Compound; Symmetry; Case; measured; Theory; Remark; Result
Sc3BiSe4Te2; Cm; -; -; HSE06; -; effective mass of electrons 0.64 mₑ
ZnS; P6_3mc, no. 186; -; ZnS (phase not stated): band gap 3.68 eV (300 K); PBEsol0; -; computed bandgap energy 3.92 eV
SrLaAu2P2; P-3m1, no. 164; -; -; r2SCAN+rVV10+SOC; -; volume per atom 22.4 A^3/atom
BeZn3SeS3; Pmm2, no. 25; -; -; r2SCAN+D3(BJ); -; ε(0) 8.3
GeSiO4; I-4, no. 82; -; -; HSE06; -; "mass per unit volume 2.884 g/cc; ⟨dNN⟩ 1.636 Å; cell length a 5.039 Å; c lattice constant 7.470 Å; mean distance d_avg of the 4 nearest atoms from the Ge site 1.728 Å"
Ag9Li; P4/mmm; on the lattice of Ag9Cu; -; GFN1-xTB (tight binding); without LO-TO splitting; highest optical phonon frequency at Γ 220 1/cm
Rb2CaCd2O4; C2/m; -; -; LDA; -; computed minimum direct energy gap 1.236 eV
HfTaNb7; Cm, no. 8; -; -; PBEsol; -; bulk modulus K 173 GPa
ScAlCl6; C2, no. 5; -; -; rVV10; doubtful; hole effective mass (harmonic mean over directions) 1.560 mₑ
Ca4CoCuAg2N2; I4/mmm; -; -; r2SCAN; without LO-TO splitting; highest optical phonon frequency at Γ 738 1/cm
MgZnIn; F-43m, no. 216; -; -; LDA; -; "density of states within about 0.2 eV of the Fermi energy 0.324 states/eV per atom; average vF 10.90 10⁵ m/s; VRH shear modulus G 30.48 GPa; Hill-averaged Young's modulus 77.83 GPa; elastic stiffness c11 92.54 GPa; elastic stiffness c12 40.84 GPa"
Ti2Ag; I4/mmm; +1% uniaxial strain along [100]; -; LDA; -; "density of states within about 0.2 eV of the Fermi energy 0.761 states/eV per atom; average vF 3.207 10⁵ m/s; E(ε) − E(0) 0.441 meV atom⁻¹; uniaxial stress (+ tensile, − compressive) 0.983 GPa"
In2Al5P3Bi4; R3m, no. 160; -; -; r2SCAN; without LO-TO splitting; highest optical phonon frequency at Γ 420 1/cm
YScO4; Cm, no. 8; ε_biax = -1% in the (010) plane; -; LDA; -; volume per atom 11.1 A^3/atom
Li2TlAlSe4; I-4; -; -; PBEsol+D3(BJ); -; formation energy -0.79 eV atom⁻¹
Nb5Ir; Cmmm, no. 65; -; -; HSE06; -; formation energy -0.31 eV atom⁻¹
InAlTe3; C2/m, no. 12; -; -; HSE06+D3(BJ); -; lowest zone-center optical phonon frequency (negative if imaginary) 33.65 1/cm
Ga4NP3; P3m1, no. 156; -; -; r2SCAN; -; lowest zone-center optical phonon frequency (negative if imaginary) 67.91 1/cm
Sn2S; P63/mmc; -; -; r2SCAN; without LO-TO splitting; highest optical phonon frequency at Γ 145 1/cm
PbO2; C2/m, no. 12; -; -; PBEsol; -; density of states within about 0.2 eV of the Fermi energy 0.138 states/eV per atom
In2AlNAs2; P3m1; -; -; PET-MAD-S 1.6 (machine-learned potential); -; bulk modulus K 76 GPa
Mn3ZnC; Pm-3m, no. 221; ε_biax = +2.4% in the (110) plane; unstrained Mn3ZnC (cubic perovskite, Pm-3m): saturation moment per atom 0.942 μB (ferromagnetic cubic phase, extrapolated from 231 K); WC; -; total magnetic moment per atom 1.46 Bohr magnetons per atom
Hf2Ta3NbC6; P-3m1, no. 164; -; -; PBEsol; -; volume per atom 11.3 A^3/atom
half-Heusler ZrPtSn; -; -; -; BEEF-vdW; -; lowest zone-center optical phonon frequency (negative if imaginary) 158.3 1/cm
Zr3NbGa2C2; P3m1, no. 156; -; -; HSE06; doubtful: it includes the strain energy of another functional's geometry; formation energy -0.82 eV atom⁻¹
InGaZnO4; R3m, no. 160; ε_biax = -1% in the (0001) plane; unstrained InGaZnO4 (R-3m): band gap 3.27 eV (powder, optical gap); r2SCAN; -; computed bandgap energy 1.72 eV
SiSe2; I-42d, no. 122; -; SiSe2 (Ibam): volume 28.28 Å³/atom (diffraction); PET-OMAD-S (machine-learned potential); -; volume per atom 25.4 A^3/atom
Zr2Nb2CN3; P4mm; -; -; HSE06; -; volume per atom 11.4 A^3/atom
Nb4Se7S; P3m1, no. 156; -; -; rev-vdW-DF2; -; computed bandgap energy 0.00 eV
chalcopyrite CuInTe2; -; ε_biax = -1% in the (110) plane; -; PBEsol; -; lowest zone-center optical phonon frequency (negative if imaginary) 46.61 1/cm
CoFe8; I4/mmm, no. 139; -; -; PET-OMat-S (machine-learned potential); -; lowest zone-center optical phonon frequency (negative if imaginary) 181.2 1/cm
InAl2NAs2; Imm2, no. 44; ε_biax = -2.25% in the (100) plane; -; PBEsol; without LO-TO splitting; highest optical phonon frequency at Γ 743 1/cm